Simulation summary

GGA-PBEsol run on Pd2Pt2Al3Ge (P1, no. 1) finished: atomic volume = 14.5 Å^3/atom
BLYP run on CuNiSeTe (R3m), (11-20) surface, 5.5 Å film finished: density of states within about 0.2 eV of the Fermi energy = 0.583 states/eV per atom
GGA-PBEsol run on Ag3VO4 (C2/c) finished: mean interatomic distance between vanadium and its 4 nearest neighbouring atoms = 1.734 Å
GGA-PBEsol run on spinel Y2ZnSe4 finished: E_f = -1.50 eV atom⁻¹
GGA-PBE run on GaAl2(001) surface (C2/m, no. 12), 4.7 Å film finished: work function φ = 4.27 eV
LDA run on HfW(100) surface (Cmmm, no. 65), 6.7 Å film finished: density of states within about 0.2 eV of the Fermi energy = 1.465 states/eV per atom
r²SCAN run on ordered Sn0.25Si0.25Ge0.5 (R3m, no. 160) finished: density of states within about 0.4 eV of the Fermi energy = 0.063 states/eV per atom
PBE+rVV10L run on orthorhombic nickel monogermanide(100) surface (Pnma, no. 62), 13.5 Å film finished: work function φ = 4.65 eV
GGA-PBEsol run on cadmium tin diarsenide(11-20) surface (R-3m, no. 166), 8.0 Å film finished: γ_surf = 0.59 J/m²
PET-OMat-S (machine-learned potential) run on In6Ga6P9Sb2As (Pm, no. 6) finished: atomic volume = 25.2 Å^3/atom
LDA run on ReW3S4Se4 (R3m, no. 160) (remark: doubtful: it includes the strain energy of another functional's geometry) finished: E_f = -0.67 eV atom⁻¹
PET-OMAD-S (machine-learned potential) run on LaIrGe3(100) surface (I4mm, no. 107), 8.8 Å film finished: γ_surf = 0.97 J/m²
GGA-PBE run on InGa2Al2Sb5 (R3m), (11-20) surface, 4.4 Å film (remark: doubtful: it includes the strain energy of another functional's geometry) finished: γ_surf = 0.36 J/m²
r2SCAN+D3(BJ) run on ordered K1.5Na0.5TeO3 (P-3, no. 147) finished: atomic volume = 17.7 Å^3/atom
HSE06@PBE run on alpha-tin(II) selenide (Pnma, no. 62), 2D sheet, 2 layers (remark: doubtful: the step to a band edge, which was taken from another method's bands, may not hold here) finished: CBM depth below vacuum = 3.39 eV; vs experimental value: SnSe (orthorhombic (GeS-type, Pnma)): electron affinity 4.03 eV ((100) face, photoemission plus optical absorption)
HSE06@PBE run on SbPbAsO6 (P312), (11-20) surface, 5.2 Å film finished: computed E_g^dir = 4.797 eV
SevenNet-0+D3(BJ) (machine-learned potential) run on antimony tritelluride (Pnma, no. 62) (remark: without LO-TO splitting) finished: top zone-centre optical mode = 150 cm-1; vs experimental value: Sb2Te3 (R-3m): highest zone-centre phonon 166.4 cm⁻¹ (Raman)
LDA run on PbSiGe2 (P-4m2), Ga substituting for Si, 1 in 8 (remark: doubtful: it includes the strain energy of another functional's geometry) finished: substitutional energy = -0.33 eV
GGA-PBEsol run on ZrTi3N4 (C2/m) finished: unit-cell edge length a = 10.08 Å, b lattice parameter = 3.041 Å, unit-cell parameter c = 5.289 Å, theoretical density = 6.052 g cm⁻³, average nearest-neighbor distance = 2.097 Å, lattice angle β of the conventional cell = 99.97 °
LDA run on Si2CGe (R3m, no. 160), neutral Ge vacancy (site 1 of 2), 32-atom cell, from the pure elements (remark: doubtful: it includes the strain energy of another functional's geometry) finished: defect formation enthalpy ΔH_f = -0.64 eV
HSE06@PBE run on ordered In0.5Al0.5N(100) surface (Pmn21, no. 31), 8.2 Å film finished: valence band maximum below the vacuum level = 6.25 eV
r²SCAN run on rock salt sodium bromide(110) surface, 16.7 Å film (remark: doubtful: it includes the strain energy of another functional's geometry) finished: γ_surf = 0.32 J/m²; vs experimental value: NaBr (Fm-3m): surface energy 0.178 J/m² ((001) face, extrapolated to 0 K, cleavage or contact angle)
PET-OMat-S (machine-learned potential) run on MnRuP2 (P21/m, no. 11) (remark: without LO-TO splitting) finished: top zone-centre optical mode = 426 cm-1
GGA-PBEsol run on RhCu2Al2 (R3m) finished: density of states within about 0.4 eV of the Fermi energy = 0.470 states/eV per atom